First-principles data

As measured, MnRuAs (P-62m) at ambient pressure has a volume of 14.76 Å³/atom (diffraction). According to SevenNet-0 (machine-learned potential), MnRuAs (space group P-62m) (at 3 GPa) (remark: doubtful: it relaxed to a cell whose proportions differ from the given one's by over 8%) has a V/N of 14.4 Å³ per atom.
According to r2SCAN, a 2D sheet of Mo₂S₃Te (biaxial in-plane strain ε = +3%) has an average nearest-neighbor distance of 2.474 angstrom, a thickness excluding van der Waals radii of 3.904 angstrom, a shortest Mo–X distance (X in the first shell) of 2.414 angstrom and a largest Mo–ligand distance in the first coordination shell of 2.747 angstrom.
When ZrO2 (monoclinic, P21/c) is measured, the smallest direct gap is 5.3 eV (electron energy loss spectroscopy). According to PW91, fluorite ZrO₂ has a calculated Eg (direct) of 3.784 eV.
At the vdW-DF level, cotunnite-type SnCl₂ (space group Pnma) (+4.5% isotropic strain within the (100) plane) shows an orientationally averaged effective hole mass (harmonic average) of 1.614 m_e, an elastic strain energy of 10.27 meV per atom and a half-trace of the in-plane stress tensor (compression negative) of 1.153 GPa.
At the LDA level, GaScN₂ (space group R3̄m) (+0.5% isotropic strain within the (0001) plane) shows an elastic strain energy of 0.844 meV per atom and a half-trace of the in-plane stress tensor (compression negative) of 2.655 GPa.
At the r2SCAN level, AlGa₂In₃As₆ (space group Cm) (remark: doubtful: it includes the strain energy of another functional's geometry) shows a formation energy of -0.42 eV/atom.
At the PBEsol level, In₂Sc₂BN₅ (space group Cm) shows a V/N of 12.0 Å³ per atom.
At the r2SCAN level, 2H-AlCuO₂ (space group P6₃/mmc) (-1.2% isotropic strain within the (0001) plane) shows a softest optical mode frequency at q = 0 (negative if unstable) of 77.25 1/cm.
At the PBE level, Zn2SeTe (space group P-4m2) shows a bulk modulus K of 50 GPa.
According to PBEsol, LiZrIr2 (space group Fm-3m) (at 2 GPa) has a calculated electronic band gap of 0.00 eV.
According to r2SCAN, SnSi₃CGe₃ (space group Pmm2) has a V/N of 19.4 Å³ per atom.
At the r2SCAN level, TiNbN₂ (space group P4/mmm) shows a bulk modulus K of 311 GPa.
According to CHGNet 0.3.0 (machine-learned potential), Nb₃N₅ (space group Cmcm) (+1.2% strain applied along the [100] axis) has a V/N of 13.3 Å³ per atom.
According to LDA, AlInO₃ (space group R3) (+1.5% isotropic strain within the (0001) plane) has a V/N of 10.8 Å³ per atom.
According to PBE, MoTiAu₂O₆ (space group P4/mmm) has a stiffness matrix element C44 of 28.36 GPa, an isotropic Poisson ratio (VRH) of 0.378, a vL (polycrystal) of 5.298 km/s, a polycrystalline transverse sound velocity of 2.348 km/s and a Debye temperature from elastic constants of 343.5 K.
When NbN (P-6m2) at ambient pressure is measured, the volume is 10.44 Å³/atom (diffraction). At the r2SCAN level, WC-type NbN (space group P6̄m2) (at 12 GPa) shows a V/N of 10.7 Å³ per atom.
At the PBE level, OsLiGe₂O₆ (space group Fm3̄m) shows a V/N of 11.5 Å³ per atom.
At the PBEsol level, Ba2SrTi3O9 (space group Cmmm) (at 5 GPa) shows a V/N of 12.0 Å³ per atom.
According to MEAM (force field), Cu₅Pt (space group Cmmm) (+2% strain applied along the [001] axis) has a V/N of 12.4 Å³ per atom.
At the r2SCAN level, Cd3ZnO4 (space group C2/m) (remark: doubtful: it includes the strain energy of another functional's geometry) shows a formation energy of -1.28 eV/atom.
At the PW91 level, Sc₂PCl₃ (space group P4/mmm) (+3% strain applied along the [110] axis) shows a mean density of states in a window of roughly ±0.2 eV centred on EF of 0.371 states/eV per atom, an elastic strain energy of 6.234 meV per atom and a uniaxial stress (+ tensile, − compressive) of 2.801 GPa.
According to RPBE, ZrSi2O6 (space group C2) (+2% uniaxial strain along [100]) (remark: doubtful) has a me* of 1.22 m_e.
According to r²SCAN+rVV10, PdSeS (space group P2₁/c) (-0.5% strain applied along the [001] axis) has a V/N of 20.5 Å³ per atom.
According to SevenNet-l3i5 (machine-learned potential), AlFe₂Y₂Sb (space group Amm2) has a G_Hill of 39.04 GPa, an E_VRH of 102.2 GPa, an isotropic Poisson ratio (VRH) of 0.309, a vL (polycrystal) of 4.879 km/s, a polycrystalline transverse sound velocity of 2.566 km/s and a Debye temperature from elastic constants of 312.4 K.